AlB2-type MgB2 in P6/mmm by B3LYP → formation energy -0.2 eV per atom; vs lab value: formation enthalpy -51.5 kJ/mol (calorimetry)
β-Na2S2 in P63/mmc by r²SCANh → formation energy -1.0 eV per atom; vs lab value: formation enthalpy -398 kJ/mol, or -1.03 eV/atom (powder, 298.15 K, experimental value quoted from the National Bureau of Standards tables)
IrAs3 in Im-3 by r²SCAN → elastic constant C33 285 GPa, elastic constant C44 91.9 GPa, elastic constant C66 91.9 GPa
IrSe2 in Pnma by r²SCAN → lattice constant a 21.147 Å, lattice constant b 3.762 Å, lattice constant c 5.980 Å; vs lab value: a = 20.94, b = 3.74, c = 5.93 Å (diffraction, on the paper's own axes)
Pd2MnSn in Fm-3m by OFR2 → magnetic moment 1.1 μB per atom; vs lab value: saturation moment per atom 1.058 μB (saturation magnetisation)
rock-salt MgS by MACE-MPA-0 (a learned potential that was trained on PBE), at its own relaxed structure and not DFT's → volume 18 Å³ per atom; vs lab value: volume 17.61 Å³/atom (diffraction)
K2Au2SnS4 in P-1 by r²SCAN → cohesive energy 3.43 eV per atom
Ru by rev-vdW-DF2 → bulk modulus 328 GPa; vs lab value: bulk modulus 320.8 GPa (hcp)
NbSe3 in P2_1/m by PBE → elastic constant C33 64.3 GPa, elastic constant C44 27.2 GPa, elastic constant C66 4.3 GPa
CaPtO3 in Cmcm by r²SCAN+D3 → bulk modulus 175 GPa
CaSiN2 in Pbca by PBE+D3 → volume 12 Å³ per atom; vs lab value: volume 12.11 Å³/atom (150 K, diffraction)
MnGa4 in Im-3m by r²SCAN → volume 17 Å³ per atom
BaAl4Se7 in Pc by r²SCAN0 → calculated least direct gap 4.40 eV
inverse spinel CuFe2O4 in Imma, on the r2SCAN structure by HSE06 (remark: on the structure from r²SCAN, of the electrons alone, at long wavelengths) → refractive index 2.34, birefringence 0.160
NaH3Se2O6 in P2_1/c by r²SCAN+rVV10 → calculated least direct gap 4.87 eV; vs lab value: optical gap 4.9 eV (single crystal, 298 K, approximate value, optical absorption edge)
Fe3Al2Si3O12 in Ia-3d by vdW-DF2 → lattice constant a 11.796 Å; vs lab value: a = 11.526 Å (294.7 K, X-ray powder diffraction at 21.5 °C)
CsErZnSe3 in Cmcm by SCAN → lattice constant a 4.108 Å, lattice constant b 16.025 Å, lattice constant c 10.826 Å; vs lab value: a = 4.117, b = 15.816, c = 10.857 Å (153 K, diffraction, on the paper's own axes)
Co2TiSi in Fm-3m by r²SCANh → spin moment of Co 1.31 μB, spin moment of Ti 0.28 μB
calcite-type FeBO3 in R-3c by r²SCAN0 → calculated band gap 5.2 eV
Nb by RPBE → bulk modulus 164 GPa; vs lab value: bulk modulus 173.03 GPa (single crystal, from measured elastic constants)
La5Ge3 in P63/mcm by HSE06+D3 → volume 29 Å³ per atom
monoclinic Ga2S3 in Cc by rVV10 → calculated band gap 1.4 eV; vs lab value: band gap 3.05 eV (monoclinic, single crystal, 300 K, thermoreflectance)
alpha-Na3SbS4 by vdW-DF3-opt2 (remark: without LO-TO splitting) → highest zone-center phonon 373 cm⁻¹
Tl4CdI6 in P4/mnc by r²SCAN+D4 → volume 39 Å³ per atom; vs lab value: volume 37.12 Å³/atom (diffraction)